First-principles data

| Crystal | Symmetry | Case | Method | Remark | Result | lab value |
|---|---|---|---|---|---|---|
| Ca₂AsF | P3̄m1 | - | GLLB-SC | doubtful | hole mass (harmonic mean over directions) 0.581 m_e | - |
| L12 Pd₃Sn | - | under uniaxial strain of +0.5% in the [111] direction | PBE | - | volume 16.9 Å³ per atom | unstrained Pd3Sn (Pm-3m): volume 15.71 Å³/atom (diffraction) |
| gallium aluminum nitride (Ga₃AlN₄) | P3m1 | - | HSE06@PBE | - | calculated smallest direct gap 3.494 eV | Ga3AlN4 (alloy, P63mc): band gap 3.95 eV (film, 106 nm, 300 K, spectroscopic ellipsometry) |
| phenacite-type germanium(IV) nitride | - | P63 starting geometry | PET-OMAD-S (machine-learned potential) | - | volume 12.4 Å³ per atom | - |